First-principles data

Fe5Co4Pt in P4/mmm by r2SCAN -> density of electronic states g(E) within roughly 0.2 eV on either side of the Fermi level 0.439 states/eV per atom, electron spin polarization in an energy window around E_F -43.95 %, maximum atom-resolved spin moment 3.113 Bohr magnetons
tetragonal In2WO6 in I-42m by PBEsol -> cell volume per atom 13.0 Å³/atom
monoclinic NiCu9 in Cm by MEAM (force field) -> bulk modulus 146 GPa
tetragonal Ni3AlS4 in I-42m by PBEsol+DMFT -> largest paramagnetic-state d-shell local moment at long times 0.293 Bohr magnetons, largest unscreened (instantaneous) d-shell local moment 1.104 Bohr magnetons, quasiparticle mass enhancement 1.673
KIn2TiCl6 in R3, -3% uniaxial strain along [1-100], other dimensions held by PBEsol -> magnetization M 0.10 μB/atom
Cd3Be5S4Se4 in P3m1 by MACE-MPA-0 (machine-learned potential) -> second-order elastic constant C44 8.30 GPa, Poisson's ratio (Voigt–Reuss–Hill average) 0.374, polycrystalline longitudinal sound velocity 4.540 km/s, isotropic aggregate V_S 2.034 km/s, elastic Debye temperature θ_D 251.7 K
monoclinic VSn3S2Se6 in P2/m by r2SCAN+rVV10 -> formation energy from the elements -0.53 eV atom⁻¹
rhombohedral HgInSbSe in R3m by PBEsol -> polycrystalline shear modulus in the Voigt-Reuss-Hill approximation 17.35 GPa, Young's modulus E in the Hill approximation 46.04 GPa, second-order elastic constant C11 69.76 GPa, second-order elastic constant C12 31.01 GPa, second-order elastic constant C13 29.47 GPa, second-order elastic constant C33 79.99 GPa
hexagonal VSe in P6_3/mmc, biaxially strained by -1% in the (0001) plane by r2SCAN (remark: not the ground state) -> lattice strain perpendicular to the (0001) planes 0.788 %
orthorhombic GeS in Imm2 by LDA -> density of electronic states g(E) within roughly 0.2 eV on either side of the Fermi level 0.034 states/eV per atom
hematite (Fe2O3), [11-20]–[0001] shear strain: +2.25% by HSE06 -> maximum atom-resolved spin moment 4.264 Bohr magnetons [expt.: unstrained Fe2O3 (α, corundum, R-3c): ordered moment = 5 μB (for Fe)]
tetragonal Ti4NiAg in P4/mmm, biaxially strained by -1% in the (110) plane by EAM (force field) -> cell volume per atom 16.5 Å³/atom
orthorhombic Hf4Fe4Cu2Rh2AlIn3 in Fmm2 by r2SCAN (remark: not the ground state) -> magnetization M 0.35 μB/atom
trigonal RuAg2Cu3 in P3m1 by MACE-MPA-0 (machine-learned potential) -> cell volume per atom 14.4 Å³/atom
monoclinic TiVCr2N4 in Pm by r2SCAN (remark: doubtful) -> density of electronic states g(E) within roughly 0.4 eV on either side of the Fermi level 0.514 states/eV per atom, energy difference ΔE with respect to the Pmmm ordered configuration 2.490 meV per atom
orthorhombic MoP2 in Cmc2_1, biaxially strained by +0.8% in the (001) plane by SG4 -> density of electronic states g(E) within roughly 0.2 eV on either side of the Fermi level 0.173 states/eV per atom, E_strained − E_unstrained 2.138 meV per atom, half-trace of the in-plane stress tensor (compression negative) 3.112 GPa
TiMo2Ni in R-3m by r2SCAN -> density of electronic states g(E) within roughly 0.2 eV on either side of the Fermi level 1.244 states/eV per atom, ⟨v_F⟩ 2.669 10⁵ m/s
rutile SnO2 in P4_2/mnm by MACE-MPA-0 (machine-learned potential) -> cell volume per atom 12.5 Å³/atom [expt.: volume = 11.91 Å³/atom (diffraction)]
trigonal In3AlN3P in P3m1 by r2SCAN -> formation energy from the elements -0.29 eV atom⁻¹
monoclinic CoNiSi2 in P2_1, at the lattice parameters of CoPtSi2 by WC -> density of electronic states g(E) within roughly 0.2 eV on either side of the Fermi level 0.503 states/eV per atom
tetragonal Na2ZnSnSe4 in I-42m, pressure: 4 GPa by r2SCAN -> cell volume per atom 21.8 Å³/atom
monoclinic CdSbO2F in P2_1/m, -1% [010] uniaxial strain by rev-vdW-DF2 -> cell volume per atom 15.7 Å³/atom
alpha-cristobalite GeO2 in P41212 by GLLB-SC -> m_e* 0.51 m0
orthorhombic CsO2Cl in Cmcm, biaxially strained by -3% in the (100) plane by PBEsol -> computed bandgap energy 2.16 eV